{"formula": "rock salt chromium nitride", "sg": "Fm-3m", "xc": "rVV10", "V/N [Å³/atom]": 9.0, "observed": "volume 8.92 Å³/atom (diffraction)"}
{"formula": "rock salt vanadium monoxide", "sg": "Fm-3m", "xc": "HSEsol", "enthalpy of formation [eV atom⁻¹]": -2.50, "observed": "formation enthalpy -432 kJ/mol (face-centred cubic, NaCl type, 298 K)"}
{"formula": "AuIn2", "sg": "Fm-3m", "xc": "AM05", "C33 [GPa]": 90.4, "C44 [GPa]": 24.5, "C66 [GPa]": 24.5}
{"formula": "monazite europium phosphate", "xc": "HSE06+D3", "enthalpy of formation [eV atom⁻¹]": -2.97, "observed": "formation enthalpy -1870 kJ/mol (powder, 298 K, oxide melt solution calorimetry)"}
{"formula": "Fe2LuO4", "sg": "R-3m", "xc": "PBE", "calculated E_g [eV]": 0.00, "observed": "optical gap 0.5 eV (roughly, the onset of charge transfer from Fe²⁺ to Fe³⁺, at an unstated temperature, from optical transmittance, on a single crystal)"}
{"formula": "chromium(III) oxychloride", "sg": "Pmmn", "xc": "rev-vdW-DF2", "G_iso [GPa]": 29.6, "Young's modulus (isotropic average) [GPa]": 72.3, "ν (polycrystalline)": 0.220, "C11 [GPa]": 146, "C12 [GPa]": 27.0, "C13 [GPa]": 14.2}
{"formula": "CoP", "sg": "Pnma", "xc": "optB88-vdW", "a [Å]": 5.094, "b-axis lattice constant [Å]": 3.286, "cell length c [Å]": 5.566, "observed": "a = 5.08, b = 3.28, c = 5.59 Å (powder X-ray diffraction, on the paper's own axes)"}
{"formula": "L21 SnHfRu2", "xc": "PBE+D3", "V/N [Å³/atom]": 16.3}
{"formula": "orthorhombic palladium diselenide", "xc": "HSE06", "enthalpy of formation [eV atom⁻¹]": -0.41}
{"formula": "Ba2GdInTe5", "sg": "Cmc21", "xc": "HSEsol", "enthalpy of formation [eV atom⁻¹]": -1.52}
{"formula": "Ti2GeC MAX phase", "xc": "r2SCAN", "C33 [GPa]": 315, "C44 [GPa]": 125, "C66 [GPa]": 111}
{"formula": "AuTeI", "sg": "P21/c", "xc": "r²SCAN-L", "a [Å]": 7.645, "b-axis lattice constant [Å]": 7.837, "cell length c [Å]": 7.342, "β angle [deg]": 105.81, "observed": "a = 7.313, b = 7.624, c = 7.255 Å (crystal structure determination, on the paper's own axes)"}